DFT results

With LDA, we obtain for ZrSn3Se8 in P-3m1, #164 (+0.75% biaxial strain parallel to (0001)) an energy relative to the unstrained cell of 1.083 meV/atom and a mean in-plane stress, positive in tension of 0.932 GPa.
Calculations on AgS in C2/c, #15 (-2.4% biaxial strain parallel to (001)) with PBEsol yield a density of states within about 0.2 eV of the Fermi level of 0.365 states/eV per atom, a mean Fermi velocity of 5.864 10⁵ m/s, an energy relative to the unstrained cell of 4.426 meV/atom and a mean in-plane stress, positive in tension of -1.486 GPa.
With HSE06@PBE, we obtain for CdZnS2 in Pmc21 a computed smallest direct gap of 2.443 eV.
Calculations on alpha-Ga2O3 in R-3c, #167 with HSE06@PBE yield a computed smallest direct gap of 4.149 eV. Experimentally, it has a smallest direct gap of 5.3 eV (α (corundum)).
With PBEsol, we obtain for Ge11Si in Cm, #8 (+0.5% biaxial strain parallel to (010)) a volume of 22.9 Å³ per atom.
Calculations on L12 AuAg3 in Pm-3m with PBEsol yield a lattice constant a of 4.054 Å, a density of 12.97 g/cm³ and a mean distance to the nearest neighbour of 2.867 Å.
With PBE, we obtain for HfSiO4 in Cmmm a hole mass (harmonic mean over directions) of 1.717 m_e.
Calculations on Pb6SeS5 in C2/m, #12 (+1.5% biaxial strain parallel to (010)) with PET-OMat-S (machine-learned potential) yield an energy relative to the unstrained cell of 3.341 meV/atom and a mean in-plane stress, positive in tension of 1.275 GPa.
Calculations on CuZr in Pm-3m (-1% biaxial strain in the (111) plane) with PBEsol yield a volume of 16.6 Å³ per atom.
Calculations on LiAg2Al in P4/mmm, #123 (+0.5% biaxial strain parallel to (001)) with PBE (remark: without LO-TO splitting) yield a highest zone-center phonon frequency of 352 cm⁻¹.
With LDA, we obtain for CaGaSnH in P3m1, #156 a formation energy of -0.49 eV per atom.
With PBEsol, we obtain for BaCoOSe in Cmcm, #63 (-1.2% biaxial strain parallel to (001)) a volume of 19.3 Å³ per atom.
With PBEsol, we obtain for Sb2TiFeO6 in Pmm2 (remark: not the ground state) a volume of 13.0 Å³ per atom.
Calculations on MnFe2Si in Fm-3m (+1% uniaxial strain along [111]) with PBE yield a density of states within about 0.2 eV of the Fermi level of 1.003 states/eV per atom, a mean Fermi velocity of 1.323 10⁵ m/s, a spin polarisation near the Fermi level of 98.41 % and a largest spin moment on one atom of 2.435 μB.
With revPBE, we obtain for NiAg3 in P4/mmm, #123 (-1.5% axial strain in the [110] direction) (remark: doubtful) a density of states within about 0.2 eV of the Fermi level of 0.557 states/eV per atom.
With r2SCAN, we obtain for tetragonal perovskite SrRuO3 in I4/mcm, #140 (+2.4% axial strain in the [100] direction) a lattice constant c of 7.943 Å, a density of 6.388 g/cm³, a mean distance to the nearest neighbour of 2.107 Å, a shortest distance from Ru to its first shell of neighbours of 1.986 Å, a longest distance from Ru to its first shell of neighbours of 1.997 Å and a mean transverse strain of -0.706 %. In the lab, unstrained SrRuO3 (orthorhombic perovskite, Pnma) shows a density of 6518 kg/m³.
Calculations on WVO4 in P21/c, #14 (without spin polarization) with LDA+U yield a density of states within about 0.4 eV of the Fermi level of 0.396 states/eV per atom.
With LDA, we obtain for C11b MoSi2 a density of states within about 0.2 eV of the Fermi level of 0.086 states/eV per atom and an energy relative to the P6222 structure of -26.04 meV/atom.
With PET-MAD-S 1.6 (machine-learned potential), we obtain for Ta2I in C2/m a bulk modulus of 112 GPa.
With PBE, we obtain for AuCuV2Se4 in P-6m2, #187 (pressurized to 5 GPa) a volume of 18.1 Å³ per atom.
With HSE06, we obtain for La2AlTaO7 in Cmmm, #65 a computed band gap of 1.92 eV.
Calculations on SbAl5PAs5 in Cm, #8 with r2SCAN yield a volume of 23.6 Å³ per atom.
Calculations on tetragonal PbTiO3 (-0.8% axial strain in the [110] direction) with PET-OMat-S (machine-learned potential) (remark: doubtful: it relaxed to a cell whose proportions differ from the given one's by over 8%) yield an energy relative to the unstrained cell of 0.490 meV/atom and a uniaxial stress, positive in tension of -1.366 GPa.
With EDIP (force field), we obtain for 2H-SiC in P63mc, #186 (-1.5% axial strain in the [11-20] direction) an energy relative to the unstrained cell of 2.913 meV/atom and a uniaxial stress, positive in tension of -6.006 GPa.
Calculations on CuGe3Te4 in Cmmm, #65 (pressurized to 4 GPa) with WC yield a computed band gap of 0.00 eV.
With r2SCAN, we obtain for PrN in Fm-3m, #225 a volume of 16.1 Å³ per atom. In experiments on it, the volume is 16.93 Å³/atom (diffraction).
With SevenNet-l3i5 (machine-learned potential), we obtain for ZrO2 in C2/m, #12 a volume of 15.4 Å³ per atom. As measured, ZrO2 (P21/c) has a volume of 11.70 Å³/atom (diffraction).
Calculations on KO3Cl in R3m, #160 with PBEsol yield a computed smallest direct gap of 5.160 eV. In experiments on KO3Cl (P21/m), the band gap is 8.0 eV (reflection and photoemission yield spectra).
With LDA, we obtain for wurtzite HgS a volume of 24.8 Å³ per atom. In experiments on HgS (F-43m), the volume is 25.05 Å³/atom (diffraction).
Calculations on NbCuCo2 in P4/mmm, #123 with PBE (remark: without LO-TO splitting) yield a highest zone-center phonon frequency of 263 cm⁻¹.
With PBEsol, we obtain for Na2PdC2 in P-3m1, #164 (+1% biaxial strain parallel to (0001)) a volume of 18.3 Å³ per atom.
Calculations on WMoN2 in P3m1, #156 (P3m1-type order, 6% pairs of dissimilar atoms) with LDA yield a formation energy of -0.94 eV per atom.